First-principles data

With evGW0@PBEsol, we obtain for PSiF7 in P-1 a calculated smallest valence-to-conduction band gap at the same k-point of 7.701 eV.
With PBEsol+D3(BJ), we obtain for Pb3Be3S2Se4 in Cm a calculated smallest valence-to-conduction band gap at the same k-point of 1.274 eV.
With PBE0, we obtain for Sn2TiO4 in P4_2/mbc a calculated smallest valence-to-conduction band gap at the same k-point of 2.745 eV. Experiment gives it a band gap of 1.5 eV (powder, surface photovoltage spectroscopy).
Calculations on delafossite AgInO2 in R-3m with ωB97X yield a calculated smallest valence-to-conduction band gap at the same k-point of 7.397 eV. In experiments on it, the smallest direct gap is 3.0 eV (3-layer polytype, powder, diffuse reflectance).
Calculations on SrNiO3 in P63mc (-1.5% biaxial strain in the (11-20) plane) with GGA-PBEsol yield a calculated smallest valence-to-conduction band gap at the same k-point of 1.260 eV.
Calculations on KAlTe2 in Immm with DD-r2SCANH yield a calculated smallest valence-to-conduction band gap at the same k-point of 3.163 eV.
With GW (G₀W₀@HSE06), we obtain for ordered MgS0.5Se0.5 in I4_1/amd a calculated smallest valence-to-conduction band gap at the same k-point of 3.882 eV.
With PBE0-1/3, we obtain for SiSe2 in P2_1/c (-1% strain applied along the [010] axis) a calculated smallest valence-to-conduction band gap at the same k-point of 4.512 eV.
Calculations on In3VO7 in R3m (-1% biaxial strain in the (0001) plane) with GGA-PBEsol yield a calculated smallest valence-to-conduction band gap at the same k-point of 2.708 eV.
With HSE06 hybrid DFT, we obtain for Sr2ZrSnO6 in Pmm2 a calculated smallest valence-to-conduction band gap at the same k-point of 5.524 eV.
With HSE06 hybrid DFT, we obtain for La5AgS8 in I-4 (+1.6% (100) biaxial strain) a calculated smallest valence-to-conduction band gap at the same k-point of 2.763 eV, a strain-induced change in total energy of 3.729 meV atom⁻¹ and a direction-averaged in-plane stress σip (positive for tension) of 1.727 GPa.
Calculations on cubic Ba2BiTaO6 (at 10 gigapascals) with N12-SX yield a calculated smallest valence-to-conduction band gap at the same k-point of 3.677 eV. As measured, Ba2BiTaO6 (R-3) has a band gap of 3.2 eV (film, 40 nm, optical absorption).
Calculations on YSc2In2N5 in R3m (+0.75% strain applied along the [0001] axis) with r2SCAN meta-GGA yield a calculated smallest valence-to-conduction band gap at the same k-point of 2.063 eV.
With DSH, we obtain for YHfNO2 in I2_12_12_1 a calculated smallest valence-to-conduction band gap at the same k-point of 4.743 eV.
Calculations on K3VTe4 in I-43m with GW (G₀W₀@r2SCAN) yield a calculated smallest valence-to-conduction band gap at the same k-point of 1.953 eV.
Calculations on LiHg2TlS4 in I-42m with r2SCANh yield a calculated smallest valence-to-conduction band gap at the same k-point of 1.320 eV.
With HSE06+D3, we obtain for La2GeCl2 in R-3m (+0.8% (0001) biaxial strain) a calculated smallest valence-to-conduction band gap at the same k-point of 1.012 eV, a reciprocal of the direction-averaged inverse hole effective mass of 0.734 m0, a strain-induced change in total energy of 1.071 meV atom⁻¹ and a direction-averaged in-plane stress σip (positive for tension) of 0.730 GPa.
Calculations on orthorhombic BaSi2 in Pnma (+1.5% (010) biaxial strain) with GGA-PBEsol yield a calculated smallest valence-to-conduction band gap at the same k-point of 0.781 eV. When BaSi2 (Pnma) is measured, the smallest direct gap is 1.39 eV (film, 500 nm, 295 K, direct absorption edge from photocurrent spectrum).
With r2SCAN meta-GGA, we obtain for RbMg4Sb3 in P4/mmm (+0.5% strain applied along the [001] axis) a calculated smallest valence-to-conduction band gap at the same k-point of 1.525 eV.
Calculations on InSc2Al4N7 in R3m (-2% (0001) biaxial strain) with GW (G₀W₀@HSE06) yield a calculated smallest valence-to-conduction band gap at the same k-point of 2.926 eV.
With HSE06 hybrid DFT, we obtain for Cu2CdSnTe4 in I-42m (+2.4% biaxial strain in the (110) plane, other dimensions held) a calculated smallest valence-to-conduction band gap at the same k-point of 0.467 eV.
With M06-SX, we obtain for C32H16O6 in P21/c (at 3 GPa) a calculated smallest valence-to-conduction band gap at the same k-point of 1.658 eV.
With HSE06 hybrid DFT, we obtain for ordered Mg0.25Cd0.75Se0.25Te0.75 in R3m a calculated smallest valence-to-conduction band gap at the same k-point of 1.704 eV.
Calculations on ordered Ga0.875Al0.125Se in P3m1 with DFT-LDA yield a calculated smallest valence-to-conduction band gap at the same k-point of 0.844 eV.
With RS-DDH, we obtain for C24H16F4I2N2 in P-1 (+2.4% uniaxial strain along [010], other dimensions held) a calculated smallest valence-to-conduction band gap at the same k-point of 5.451 eV.
With HSE06 hybrid DFT, we obtain for Ga2PAs in Cm (+3% biaxial strain in the (010) plane, other dimensions held) a calculated smallest valence-to-conduction band gap at the same k-point of 1.384 eV. As measured, GaP0.5As0.5 (alloy, F-43m) has a smallest direct gap of 2.04 eV (polycrystal, 1e+17 carriers per cm³, 300 K, electroreflectance).
Calculations on ordered Ba0.5Ca0.5AgAs in P-3m1 (+1.5% axial strain along [11-20] at fixed cross-section) with GW (G₀W₀@HSE06) yield a calculated smallest valence-to-conduction band gap at the same k-point of 0.402 eV.
Calculations on Al5H9 in I4mm with HSE06+D3(BJ) yield a calculated smallest valence-to-conduction band gap at the same k-point of 3.217 eV and a median of the optical transition energies of 5.571 eV.
Calculations on Ca4Nb2O9 in P63/m with r2SCAN meta-GGA yield a calculated smallest valence-to-conduction band gap at the same k-point of 4.603 eV.
With vdW-DF-C09, we obtain for LuSbO4 in I4_1/amd a calculated smallest valence-to-conduction band gap at the same k-point of 2.397 eV.
Calculations on GeSi2O6 in C222 with r2SCAN meta-GGA yield a calculated smallest valence-to-conduction band gap at the same k-point of 5.417 eV.
With r2SCAN0, we obtain for MgPbSn2Se4 in P2/m (+3.6% [100]/[010] shear strain) a calculated smallest valence-to-conduction band gap at the same k-point of 0.312 eV.